Computed values

| Compound | Space group | Case | Theory | Remark | Result | measured |
|---|---|---|---|---|---|---|
| wolframite-type TaScO4 | - | - | PBE | - | ΔEf -3.3 eV/atom | - |
| TiO2 | P3221 | - | PBEsol | - | ΔEf -3.0 eV/atom | TiO2 (tetragonal): formation enthalpy -945.4 kJ/mol (298 K) |
| cubic CoMoSi | F-43m, cubic | neutral Si_Mo center, 24-atom supercell, elemental reference states | PBEsol | doubtful: it includes the strain energy of another functional's geometry | formation energy E_f -1.4 eV | - |
| orthorhombic RuNiCo2Si8 | Pmm2, orthorhombic | - | PBE | - | N(E) within ~0.4 eV of EF 0.370 states/eV per atom | - |
| w-BN | - | (10-10) slab, 8.8 Å thin film | PBE | - | CBM depth below vacuum 2.6 eV | BN (cubic, F-43m): electron affinity -0.3 eV |
| Co2NiSi6 | Immm | (100) surface, 5.7 Å film | PBE | - | γ_surf 1.6 J m⁻² | - |
| rhombohedral Zr2HfSe6 | R-3, rhombohedral | atomically thin sheet, 2 ML | HSE06@PBE | - | calculated direct gap Eg,dir 2.067 eV | - |
| MoO3 | - | P_O center (site 1 of 3) in a sheet, doped with 8.33% phosphorus | LDA | - | M_tot per cell 1 μB; highest spin moment of any atom 0.695 μB | - |
| monoclinic Ge2SSe | P2_1/m, monoclinic | atomically thin sheet, 2 ML | LDA | - | IP 4.9 eV | Ge2SSe (alloy, Pnma): ionisation energy 5.6 eV (XPS) |
| C15 Ni2Ca | Fd-3m, cubic | Sr_Ca center, sublattice concentration 1/8 | PBEsol | - | lattice parameter along the a axis 7.094 Å; avg. dopant–NN distance (16 neighbors) 3.004 Å; volume change per atom 1.015 % | - |
| beta-CrCsCl3 | - | (100) slab, 18.6 Å thin film | LDA | not the ground state | magnetic moment 0.8 Bohr magnetons per atom | - |
| wurtzite MgTe | P6_3mc, hexagonal | (10-10) slab, 12.0 Å thin film | PBE+D3 | - | CBM depth below vacuum 3.7 eV | - |
| monoclinic NbCoO4 | C2/m, monoclinic | (100) slab, 11.5 Å thin film | PBEsol | - | γ_surf 1.6 J m⁻² | - |
| HfSSe | - | neutral V_Hf center in a sheet, biaxial strain ε∥ = +2.4%, cell size 36 atoms | PBEsol | doubtful | WF 6.2 eV | - |
| zinc-blende GaN | F-43m | (110) surface, 7.9 Å film | HSE06@PBE | - | IP 6.6 eV | GaN (P63mc): ionisation energy 7.5 eV (p-type; sum of electron affinity and band gap) |
| 2H-SiC | P6_3mc, hexagonal | - | r2SCAN | - | calculated direct gap Eg,dir 4.434 eV | SiC (3C, F-43m): smallest direct gap 6.0 eV (298 K) |